{"compound": "CoRu4WMo2", "space_group": "C2/m", "system": "pressure: 2.5 GPa", "method": "DFT (PBEsol)", "volume [Å³/atom]": 13.6}
{"compound": "PdCo6Rh", "space_group": "P-6m2", "method": "PET-OMat-S (machine-learned potential)", "volume [Å³/atom]": 11.9}
{"compound": "Al7PSb6", "space_group": "I-4m2", "method": "DFT (PBEsol)", "volume [Å³/atom]": 27.8}
{"compound": "B20 PtAl", "space_group": "P213", "system": "-0.8% uniaxial strain along [001]", "method": "hybrid DFT (HSE06)", "volume [Å³/atom]": 14.4}
{"compound": "YTeF", "space_group": "P63/mmc", "method": "DFT (PBEsol)", "volume [Å³/atom]": 23.8}
{"compound": "Ga4NAs3", "space_group": "Cm", "system": "pressure: 5 GPa", "method": "DFT (r2SCAN)", "volume [Å³/atom]": 18.5}
{"compound": "Mo4V3", "space_group": "I4/mmm", "system": "(110) plane strained biaxially by -1.5%", "method": "DFT (r2SCAN)", "volume [Å³/atom]": 14.4}
{"compound": "ScRu2", "space_group": "Fd-3m", "method": "DFT (PBEsol)", "volume [Å³/atom]": 15.9}
{"compound": "InAlPt4Hf4Sb2", "space_group": "I-4", "method": "hybrid DFT (HSE06)", "volume [Å³/atom]": 20.7}
{"compound": "C7H4Br2S", "space_group": "P2_1/m", "method": "rVV10", "volume [Å³/atom]": 13.8}
{"compound": "Ni2SSe", "space_group": "P42/mcm", "method": "WC", "volume [Å³/atom]": 16.9}
{"compound": "Bi2Ru6Ti4SbAs", "space_group": "Cm", "system": "(001) plane strained biaxially by -1%", "method": "PET-MAD-S 1.6 (machine-learned potential)", "volume [Å³/atom]": 16.7}
{"compound": "LaPd3B", "space_group": "Pm-3m", "method": "hybrid DFT (HSE06)", "volume [Å³/atom]": 16.9, "experimental value": "volume = 15.13 Å³/atom (diffraction)"}
{"compound": "Zn2Cd3Se3Te2", "space_group": "Cm", "system": "under uniaxial strain of -2.25% in the [100] direction", "method": "DFT (r2SCAN)", "volume [Å³/atom]": 28.4}
{"compound": "FeRu2V5", "space_group": "I4/mmm", "system": "under uniaxial strain of -2% in the [001] direction", "method": "DFT (PBEsol)", "volume [Å³/atom]": 12.4}
{"compound": "Ba2La2O5", "space_group": "P4/mmm", "method": "hybrid DFT (HSE06)", "volume [Å³/atom]": 20.4}
{"compound": "Pt5NiGe3", "space_group": "Amm2", "system": "at 6 GPa", "method": "DFT (PBEsol)", "volume [Å³/atom]": 14.3}
{"compound": "Ti2SrBaO6", "space_group": "Cm", "method": "MACE-MPA-0 (machine-learned potential)", "volume [Å³/atom]": 12.9}
{"compound": "CoFe6Si", "space_group": "P4/mmm", "system": "(110) plane strained biaxially by +0.5%", "method": "DFT (PBEsol)", "volume [Å³/atom]": 10.8}
{"compound": "ZnPbSe2", "space_group": "I-42d", "method": "DFT (r2SCAN)", "remark": "doubtful: it relaxed to a cell whose proportions differ from the given one's by over 8%", "volume [Å³/atom]": 27.3}
{"compound": "Sc2MgGeN4", "space_group": "I-42m", "system": "under uniaxial strain of -1.5% in the [100] direction", "method": "DFT (r2SCAN)", "volume [Å³/atom]": 13.2}
{"compound": "SnSc3N2", "space_group": "P6_3/mmc", "system": "pressure: 6 GPa", "method": "PET-MAD-S 1.6 (machine-learned potential)", "volume [Å³/atom]": 14.2}
{"compound": "Pb4Pd3", "space_group": "R-3m", "method": "DFT (r2SCAN)", "volume [Å³/atom]": 23.6}
{"compound": "Mo7Al", "space_group": "Fm-3m", "method": "PET-OMat-S (machine-learned potential)", "volume [Å³/atom]": 15.9}
{"compound": "cubic perovskite PbMoO3", "space_group": "Pm-3m", "method": "DFT (PBEsol)", "volume [Å³/atom]": 12.6}
{"compound": "β-cristobalite-type GeO2", "space_group": "I-42d", "method": "MACE-MPA-0 (machine-learned potential)", "volume [Å³/atom]": 17.1, "experimental value": "GeO2 (P42/mnm): volume = 9.20 Å³/atom (diffraction)"}
{"compound": "Zn4AuBa5", "space_group": "P4/mmm", "method": "WC", "volume [Å³/atom]": 29.8}
{"compound": "ordered Si0.5Ge0.5", "space_group": "P-3m1", "method": "AM05", "volume [Å³/atom]": 21.6}
{"compound": "IrSrBaO4", "space_group": "Cmcm", "method": "DFT (r2SCAN)", "volume [Å³/atom]": 14.7}
{"compound": "Pt6MnLi5", "space_group": "Immm", "method": "DFT (PBEsol)", "remark": "not the ground state", "volume [Å³/atom]": 13.4}
{"compound": "CrMgF5", "space_group": "C2/c", "method": "DFT (PBEsol)", "volume [Å³/atom]": 11.9}
{"compound": "La2Zn2Cu", "space_group": "C2/m", "method": "DFT (r2SCAN)", "volume [Å³/atom]": 23.2}